Calculated properties

With PBEsol, we obtain for MgO (P42/mnm) (on the lattice of ZnO) a calculated smallest direct gap of 3.433 eV. Experiment gives unstrained MgO (Fm-3m) a band gap of 7.77 eV.

Calculations on Li4MgZnSiGeO8 (Pm) (at 6 GPa) with PBEsol yield a calculated smallest direct gap of 4.115 eV.

Calculations on open-framework Si (Si24) (Cmcm) (at 4 GPa) with PBE yield a calculated smallest direct gap of 0.502 eV. When Si (Cmcm) at ambient pressure is measured, the smallest direct gap is 1.51 eV (single crystal, optical absorption).

Calculations on tetragonal ordered Hf₀.₅Zr₀.₅SiO₄ (I4̄) with PW91 yield a calculated smallest direct gap of 4.442 eV.